| Compound | Symmetry | System | Functional | Remark | Result | experimental value |
|---|---|---|---|---|---|---|
| CdZn4Se2Te3 | R3m | - | PET-MAD-S 1.6+D3(BJ) (machine-learned potential) | - | energy of formation -0.65 eV/atom | - |
| post-perovskite magnesium metasilicate | - | -1% uniaxial strain along [010] | WC | - | volume 8.2 Å³/atom | unstrained MgSiO3 (Pbca): volume = 10.42 Å³/atom (diffraction) |
| Heusler MnCo2Si | Fm-3m | +3% biaxial strain in the (110) plane | DFT (PBEsol) | - | net moment 1.25 μB/atom | unstrained MnCo2Si (L2_1 Heusler, Fm-3m): saturation moment per atom = 1.25 μB |
| tetragonal ordered SrLiSi0.5Ge0.5 | P4mm | - | MACE-MPA-0 (machine-learned potential) | - | shear modulus (Hill average) 15.37 GPa; Young's modulus (Hill average) 38.57 GPa; elastic constant C11 44.93 GPa; elastic constant C12 14.41 GPa; elastic constant C13 20.43 GPa; elastic constant C33 35.65 GPa | - |
| GaAl4PSb4 | R3m | +2% biaxial strain in the (0001) plane | r2SCAN meta-GGA | - | energy relative to the unstrained cell 8.687 meV/atom; mean in-plane stress, positive in tension 2.456 GPa | - |
| monoclinic Ac4N2S3 | C2/m | - | TASK | - | computed band gap 2.23 eV | - |
| monoclinic NiPt2Co | C2/m | - | MACE-MPA-0 (machine-learned potential) | - | volume 13.7 Å³/atom | - |
| trigonal Sc2YLi3S3Te3 | P31m | +1.6% biaxial strain in the (10-10) plane | r2SCAN meta-GGA | without LO-TO splitting | top optical phonon 360 cm-1 | - |
| tetragonal Al3Ni4Hf | P4/mmm | - | PET-OMat-S (machine-learned potential) | - | energy of formation -0.60 eV/atom | - |
| orthorhombic IrAgNiCo | Pmm2 | - | vdW-DF-cx | - | density of states within about 0.2 eV of the Fermi level 1.426 states/eV per atom; mean Fermi velocity 1.979 10⁵ m/s; spin polarisation near the Fermi level -43.19 %; largest spin moment on one atom 1.625 μB | - |
| tetragonal GaAgZr4 | I422 | - | r2SCAN meta-GGA | - | lattice constant a 6.911 Å; lattice constant c 5.221 Å; density 7.224 g/cm³; mean distance to the nearest neighbour 2.825 Å; mean distance from Ag to its 2 nearest neighbours 2.611 Å | - |
| monoclinic SnTaSe4 | P2/m | - | HSE06+D3(BJ) | - | computed band gap 0.00 eV | - |